Calculated properties

WMg2O5 (#63) by WC => calculated band gap 2.4 eV
Mg2Zn2S2TeSe (Pm), on the lattice of Mg2Cd2S2TeSe by SOGGA11-X => calculated band gap 3.6 eV
IrAgNi2Al4 (R-3m) by DFT-HSE06 => calculated band gap 0.0 eV
SnCd2Se3S (#1) by DFT-HSE06 => calculated band gap 1.8 eV
ZnSiSbAs (I212121) by DFT-r2SCAN => calculated band gap 0.7 eV
Al4GaSc3N8 (#8), -1% biaxial strain in the (010) plane by GW (G0W0 from r2SCAN) => calculated band gap 4.5 eV
SbAs3Te6 (P21/m), +1.2% biaxial strain in the (001) plane by r2SCAN0 => calculated band gap 1.4 eV
PbSnO3 (R-3) by DFT-r2SCAN => calculated band gap 3.6 eV; vs expt.: PbSnO3 (Fd-3m): band gap 2.8 eV (powder, UV-vis diffuse reflectance)
Si3C4 (#12) by GFN1-xTB (tight binding) => calculated band gap 1.3 eV
NbGaO4 (#12) by DFT-HSE06 => calculated band gap 5.1 eV
HfCuScSe4 (#74) by PBEsol0 => calculated band gap 1.2 eV
PbMgCd4Se4Te2 (#25), at 3 GPa by DFT-r2SCAN => calculated band gap 1.3 eV